EuSbSiO6 (space group P312) | the Hubbard-I limit (on PBEsol, with multiplets scaled to measurement) | charge-transfer energy from the filled bands to the 4f shell: 3.2 eV | valence of the lanthanide in the Hubbard-I limit: 3